Simulation summary

According to r²SCAN+rVV10, NaH$_2$As$_3$O$_9$ in No. 2 ((001) in-plane biaxial strain of -0.5%) has a conduction-band effective mass of 0.51 mₑ.

At the MACE-MPA-0 (machine-learned potential) level, Sn₂HfNbO₆ in Fm-3m shows a C$_{11}$ of 264.5 GPa, a C$_{12}$ of 101.0 GPa and a C$_{44}$ of -78.21 GPa.

According to HSE06@PBE, Mg$_2$GeO$_4$ in No. 164 ([11-20] axis strained uniaxially by +1.6%) has a calculated E$_g$ of 5.39 eV. Measurements on Mg2GeO4 (spinel, Fd-3m) find an optical gap of 5.1 eV (film, spectroscopic ellipsometry).

According to PET-MAD-S 1.6 (machine-learned potential), ZrWTe8 in P422 (-2% biaxial strain in the (110) plane) has an energy relative to the unstrained structure of 5.191 meV per atom and a half-trace of the in-plane stress tensor (compression negative) of -1.427 GPa.

At the PET-OMat-S (machine-learned potential) level, CsCl-type ZnTm shows a mean atomic volume of 21.8 Å³ per atom. Experimentally, it has a volume of 21.70 Å³/atom (diffraction).

At the PBE+D3(BJ) level, demicheleite-(Cl) (BiSCl) shows a reciprocal of the direction-averaged inverse hole effective mass of 0.701 mₑ.

At the r²SCAN level, the sodium scandium fluoride NaScF$_4$ in No. 174 ((11-20) in-plane biaxial strain of +2%) shows a mean atomic volume of 10.7 Å³ per atom. When unstrained NaScF4 (P31) is measured, the volume is 12.50 Å³/atom (293 K, diffraction).

According to PBE, the Fe-Pt-Pd compound Fe$_4$Pt$_3$Pd in No. 65 ((010) biaxial strain, ε$_∥$ = +1%, ε$_⊥$ = 0) has a calculated E$_g$ of 0.00 eV.